crystal; symmetry; case; experiment; method; remark; result
Nd2VCrO6; P4/mmm; -; -; DFT (PBE); -; "unit-cell edge length a 3.871 Å; lattice constant c 7.691 Å; density ρ 7.024 g/cc; ⟨d_NN⟩ 2.081 Å"
InGa2As3; Imm2; ε_[001] = +4.5%, uniaxial; -; PW91; -; calculated band gap E_g 0.00 eV
ordered AlTe0.25Se0.375S0.375; P3m1; -; -; PBE+D3(BJ); -; "density ρ 3.386 g/cc; ⟨d_NN⟩ 2.455 Å; unit-cell edge length a 3.748 Å; lattice constant c 32.41 Å; mean bond length between the Al site and its 4 nearest neighbours 2.485 Å"
Sn2CGe; P-4m2; -; -; PBE+D3(BJ); -; "D(E) averaged from about 0.2 eV below to about 0.2 eV above E_F 0.133 states/eV per atom; G_VRH 40.26 GPa; Young's modulus E in the Hill approximation 101.2 GPa; single-crystal elastic constant C11 121.3 GPa; single-crystal elastic constant C12 37.05 GPa; single-crystal elastic constant C13 48.54 GPa"
K2AuPCl6; Fm-3m; -; -; DFT (PBEsol); -; V/N 24.8 Å3/atom
CdN2; Pna21; -; -; vdW-DF-C09; -; calculated smallest direct gap 1.106 eV
SnSi2CGe2; I-4m2; -; -; DFT (r2SCAN); -; V/N 19.1 Å3/atom
ordered In0.5Ga0.5Se0.25Te0.75; Fmm2; -; -; SevenNet-l3i5 (machine-learned potential); -; V/N 30.7 Å3/atom
V12AlSn3; Pmmm; under 5 GPa; -; DFT (PBE); -; V/N 14.5 Å3/atom
LiTi8O13; R-3; under 4 GPa; -; CHGNet 0.3.0 (machine-learned potential); -; V/N 10.7 Å3/atom
ordered Mn2In0.5Al0.5B2; Cmmm; -; -; DFT (PBEsol); -; "unit-cell edge length a 2.853 Å; lattice parameter b 11.85 Å; lattice constant c 5.673 Å; density ρ 7.011 g/cc; ⟨d_NN⟩ 2.022 Å; min. B–1NN distance 1.715 Å"
Sr2ZrNbO6; I4/m; -; -; DFT (PBEsol); -; D(E) averaged from about 0.2 eV below to about 0.2 eV above E_F 0.241 states/eV per atom
GaAl5N6; Pm; -; -; DFT (PBE); doubtful: it includes the strain energy of another functional's geometry; E_form -1.23 eV per atom
ZrNb3C4; R-3m; (0001)-plane biaxial strain: -1%; -; optB88-vdW; -; calculated band gap E_g 0.00 eV
NaFeNb2O6; P4/mmm; -; -; DFT (PBE); -; "density ρ 4.782 g/cc; ⟨d_NN⟩ 2.145 Å; unit-cell edge length a 3.972 Å; lattice constant c 7.939 Å; mean bond length between the Fe site and its 12 nearest neighbours 2.783 Å"
TaRuCoAl; P4mm; -; -; DFT (PBE); doubtful; "intraband plasma energy for polarisation parallel to the c axis 1.902 eV; (ρλ)_c 51.03 10⁻¹⁶ Ω m²"
TiO2(B); C2/m; -; TiO2 (P42/mnm): volume 10.41 Å³/atom (diffraction); Buckingham (force field); -; V/N 11.9 Å3/atom
Y2SbVO7; Imma; -; -; PBE+U; -; V/N 12.5 Å3/atom
HfCrC; Pnma; -; -; MACE-MPA-0 (machine-learned potential); -; lowest zone-center optical phonon frequency (negative if imaginary) 49.00 cm^-1
ordered HfSn0.5Si0.5O4; I-4m2; +4.5% biaxial strain parallel to (100), zero out-of-plane strain; -; DFT (r2SCAN); -; "lowest zone-center optical phonon frequency (negative if imaginary) -32.16 cm^-1; average high-frequency dielectric constant 4.071; orientationally averaged refractive index in the long-wavelength limit 2.018"
ordered Sn0.3Si0.7; R3m; -; -; DFT (r2SCAN); -; "unit-cell edge length a 4.088 Å; lattice constant c 50.30 Å; density ρ 3.782 g/cc; ⟨d_NN⟩ 2.449 Å"
MgGe2SiO5; P3m1; -; -; DFT (r2SCAN); doubtful: it includes the strain energy of another functional's geometry; E_form -1.58 eV per atom
ordered GeSe0.5Te0.5; R-3m; -; -; DFT (PBE); -; "unit-cell edge length a 4.131 Å; lattice constant c 20.18 Å; density ρ 5.877 g/cc; ⟨d_NN⟩ 2.888 Å"
Cd2AsCl; R-3m; -; -; PBE+D3(BJ); doubtful: it includes the strain energy of another functional's geometry; E_form -0.36 eV per atom